tetragonal niobium arsenide (NbAs) in No. 109, at the lattice parameters of NbP by PET-MAD-S 1.6 (machine-learned potential) → elastic tensor component C44 112.6 GPa, Poisson's ratio (Hill) 0.290, longitudinal sound velocity vl (polycrystalline) 6.599 km/s, transverse elastic wave velocity in the polycrystal 3.591 km/s, elastic-constant Debye temperature TD 473.5 K; vs measured: unstrained NbAs (Weyl semimetal phase, I41md): Debye temperature = 450 K (single crystal, calorimetric, thermal relaxation calorimetry)
trigonal TiMo3CN3 in No. 156 by PET-MAD-S 1.6 (machine-learned potential) → elastic tensor component C44 175.4 GPa, Poisson's ratio (Hill) 0.246, longitudinal sound velocity vl (polycrystalline) 7.617 km/s, transverse elastic wave velocity in the polycrystal 4.418 km/s, elastic-constant Debye temperature TD 676.0 K
ScInN2 in R-3m by PET-MAD-S 1.6 (machine-learned potential) → elastic tensor component C44 89.90 GPa, Poisson's ratio (Hill) 0.253, longitudinal sound velocity vl (polycrystalline) 7.267 km/s, transverse elastic wave velocity in the polycrystal 4.176 km/s, elastic-constant Debye temperature TD 604.8 K
hexagonal In2CO in No. 187 by MACE-MPA-0 (machine-learned potential) → elastic tensor component C44 47.38 GPa, Poisson's ratio (Hill) 0.354, longitudinal sound velocity vl (polycrystalline) 4.497 km/s, transverse elastic wave velocity in the polycrystal 2.135 km/s, elastic-constant Debye temperature TD 285.7 K
rhombohedral Ga6AlP3As4 in No. 160 by GFN1-xTB (tight binding) → elastic tensor component C44 29.67 GPa
alpha′-CoFe by AM05 → elastic tensor component C44 146.9 GPa, maximum spin magnetic moment on a single atom 2.675 μ_B; vs measured: ordered moment = 3 μB (B2, for Fe, ordered alloy, approximate value, polarised neutron diffraction)
NiCuAl2 in P4/mmm by SevenNet-0 (machine-learned potential) (remark: doubtful: it relaxed to a cell whose proportions differ from the given one's by over 8%) → elastic tensor component C44 28.50 GPa, Poisson's ratio (Hill) 0.386, longitudinal sound velocity vl (polycrystalline) 4.977 km/s, transverse elastic wave velocity in the polycrystal 2.143 km/s, elastic-constant Debye temperature TD 308.5 K
Ti4NbN5 in R-3m by PET-OMat-S (machine-learned potential) → elastic tensor component C44 170.9 GPa
tetragonal CSi2 in No. 119 by MACE-MPA-0 (machine-learned potential) → elastic tensor component C44 85.12 GPa, Poisson's ratio (Hill) 0.284, empirically estimated Vickers hardness 10.88 GPa, longitudinal sound velocity vl (polycrystalline) 9.081 km/s, transverse elastic wave velocity in the polycrystal 4.989 km/s, elastic-constant Debye temperature TD 703.6 K
face-centered cubic Ti by DFT (PBE) → elastic tensor component C44 57.78 GPa
LiPdGaH6 in P-31c by PET-MAD-S 1.6 (machine-learned potential) → elastic tensor component C44 38.88 GPa, Poisson's ratio (Hill) 0.286, longitudinal sound velocity vl (polycrystalline) 4.882 km/s, transverse elastic wave velocity in the polycrystal 2.674 km/s, elastic-constant Debye temperature TD 432.7 K
hexagonal CoAg intermetallic in No. 187 by EAM (force field) → elastic tensor component C44 37.50 GPa, Poisson's ratio (Hill) 0.355, longitudinal sound velocity vl (polycrystalline) 4.590 km/s, transverse elastic wave velocity in the polycrystal 2.174 km/s, elastic-constant Debye temperature TD 300.2 K
trigonal Hg3Zn3SSe5 in No. 156 by Stillinger-Weber (force field) → elastic tensor component C44 21.03 GPa, Poisson's ratio (Hill) 0.329, longitudinal sound velocity vl (polycrystalline) 3.749 km/s, transverse elastic wave velocity in the polycrystal 1.893 km/s, elastic-constant Debye temperature TD 216.7 K
rhombohedral scandium indium aluminum oxide (ScIn2AlO6) in No. 146 by SevenNet-l3i5 (machine-learned potential) → elastic tensor component C44 70.83 GPa, Poisson's ratio (Hill) 0.315, longitudinal sound velocity vl (polycrystalline) 6.864 km/s, transverse elastic wave velocity in the polycrystal 3.570 km/s, elastic-constant Debye temperature TD 524.2 K
trigonal sodium silver chloride (NaAgCl2) in No. 156 by MACE-MPA-0 (machine-learned potential) → elastic tensor component C44 3.56 GPa
trigonal ZrSSe in No. 164, at the lattice parameters of SnSSe by PBE+D3(BJ) (remark: doubtful: differences from other cells or methods may come from unequal k-meshes, smearings or other settings) → elastic tensor component C44 11.45 GPa
cubic Rh in No. 225 by revPBE → elastic tensor component C44 177.4 GPa; vs measured: C44 = 184 GPa (single crystal)
tetragonal hafnium titanium molybdenum nitride (HfTiMoN3) in No. 107 by MACE-MPA-0 (machine-learned potential) → elastic tensor component C44 77.46 GPa, Poisson's ratio (Hill) 0.323, longitudinal sound velocity vl (polycrystalline) 6.677 km/s, transverse elastic wave velocity in the polycrystal 3.415 km/s, elastic-constant Debye temperature TD 516.6 K
tetragonal In2NAs in No. 115, at the lattice parameters of In2NP by DFT (PBEsol) → elastic tensor component C44 24.75 GPa, Poisson's ratio (Hill) 0.402, longitudinal sound velocity vl (polycrystalline) 4.538 km/s, transverse elastic wave velocity in the polycrystal 1.840 km/s, elastic-constant Debye temperature TD 228.5 K
rhombohedral indium gallium aluminum antimonide (In2GaAlSb4) in No. 160 by DFT (LDA) → elastic tensor component C44 23.84 GPa, Poisson's ratio (Hill) 0.278, empirically estimated Vickers hardness 3.962 GPa, longitudinal sound velocity vl (polycrystalline) 3.950 km/s, transverse elastic wave velocity in the polycrystal 2.191 km/s, elastic-constant Debye temperature TD 231.6 K
ZnSe in I-4m2, on the lattice of MnSe by DFT (PBE) → elastic tensor component C44 35.93 GPa, Poisson's ratio (Hill) 0.264, longitudinal sound velocity vl (polycrystalline) 4.129 km/s, transverse elastic wave velocity in the polycrystal 2.338 km/s, elastic-constant Debye temperature TD 266.7 K; vs measured: unstrained ZnSe (F-43m): Poisson's ratio = 0.29, longitudinal speed of sound = 4.58 km/s, transverse speed of sound = 2.46 km/s, Debye temperature = 271 K (calorimetric, extrapolated to 0 K)
trigonal nickel cobalt silicide (NiCo2Si2) in No. 156 by MACE-MPA-0 (machine-learned potential) → elastic tensor component C44 53.91 GPa
delafossite AgInO2 in R-3m by PET-MAD-S 1.6 (machine-learned potential) → elastic tensor component C44 7.36 GPa, Poisson's ratio (Hill) 0.391
antiperovskite Mn3PdN in No. 221 by DFT (PBE) (remark: not the ground state) → elastic tensor component C44 75.08 GPa, maximum spin magnetic moment on a single atom 2.701 μ_B
tetragonal lead tin selenide (Pb4SnSe5) in No. 139 by PET-MAD-S 1.6 (machine-learned potential) → elastic tensor component C44 12.81 GPa, Poisson's ratio (Hill) 0.294, longitudinal sound velocity vl (polycrystalline) 3.197 km/s, transverse elastic wave velocity in the polycrystal 1.726 km/s, elastic-constant Debye temperature TD 186.3 K
lonsdaleite-type Sn by MACE-MPA-0 (machine-learned potential) → elastic tensor component C44 16.65 GPa, Poisson's ratio (Hill) 0.320, empirically estimated Vickers hardness 2.411 GPa, longitudinal sound velocity vl (polycrystalline) 3.296 km/s, transverse elastic wave velocity in the polycrystal 1.697 km/s, elastic-constant Debye temperature TD 172.1 K; vs measured: Sn (I41/amd): Poisson's ratio = 0.33 (293 K, annealed), Vickers hardness = 7 kgf/mm² (microhardness), transverse speed of sound = 1600 m/s (298 K, approximate typical value); Sn (phase not stated): Debye temperature = 195 K (calorimetric, low-temperature limit); Sn (white, I41/amd): longitudinal speed of sound = 3.3 km/s (298 K)
rhombohedral Sb2Se3 by PBE+D3 → elastic tensor component C44 21.31 GPa
Mo in Im-3m by DFT (PBE) → elastic tensor component C44 100.7 GPa; vs measured: C44 = 109 GPa (bcc, single crystal, 300 K)
trigonal cadmium zinc sulfide (CdZn5S6) in No. 156 by Stillinger-Weber (force field) → elastic tensor component C44 23.98 GPa
cubic Au3Al intermetallic in No. 221 by DFT (PBEsol) → elastic tensor component C44 33.97 GPa, Poisson's ratio (Hill) 0.423, longitudinal sound velocity vl (polycrystalline) 3.545 km/s, transverse elastic wave velocity in the polycrystal 1.291 km/s, elastic-constant Debye temperature TD 171.6 K
CuAl3 in P-3m1 by EAM (force field) → elastic tensor component C44 24.25 GPa, Poisson's ratio (Hill) 0.346, longitudinal sound velocity vl (polycrystalline) 5.652 km/s, transverse elastic wave velocity in the polycrystal 2.740 km/s, elastic-constant Debye temperature TD 366.6 K
tetragonal barium iron niobium oxide (Ba2FeNbO6) in No. 123 by SevenNet-l3i5 (machine-learned potential) → elastic tensor component C44 85.24 GPa, Poisson's ratio (Hill) 0.255, longitudinal sound velocity vl (polycrystalline) 6.364 km/s, transverse elastic wave velocity in the polycrystal 3.650 km/s, elastic-constant Debye temperature TD 500.8 K